Simulation summary

formula; symmetry; system; functional; remark; result; experiment
Ni2In-type strontium fluoride; P6_3/mmc; -; RPA@r2SCAN; -; formation energy -4.04 eV/atom; SrF2 (Fm-3m): formation enthalpy = -1216.3 kJ/mol (298 K)
monoclinic Cs2Zn2AsP; C2/m; -; GGA-PBEsol; -; "longitudinal speed of sound in a polycrystal 3.731 km/s; transverse speed of sound in a polycrystal 2.223 km/s; elastic Debye temperature 239.7 K"; -
rhombohedral bismuth trisulfide; R-3c; +1.6% [0001] uniaxial strain; r2SCAN meta-GGA; -; volume 27.9 Å³/atom; unstrained Bi2S3 (Pnma): volume = 25.11 Å³/atom (diffraction)
tetragonal CsMnSe2; I-4m2; -; BEEF-vdW; -; "density of states within about 0.2 eV of the Fermi level 0.602 states/eV per atom; mean Fermi velocity 2.581 10⁵ m/s; spin polarisation near the Fermi level 100 %; largest spin moment on one atom 3.872 μB"; -
triclinic Cs2Hg3Ti2S8; P-1; -; HSE06 hybrid DFT; -; theoretical smallest direct gap 3.071 eV; -
rhombohedral FrBiBr6; R-3; -; r2SCAN+SOC; -; formation energy -0.91 eV/atom; -
Ag2BaGeCl6; R3; -; HSE06 hybrid DFT; -; theoretical band gap 4.32 eV; -
rhombohedral Sr2Rh3Mg; R-3m; -; rev-vdW-DF2; doubtful: the average over energy may be far from the value at the Fermi level itself, and can even change the other way; density of states within about 0.4 eV of the Fermi level 0.950 states/eV per atom; -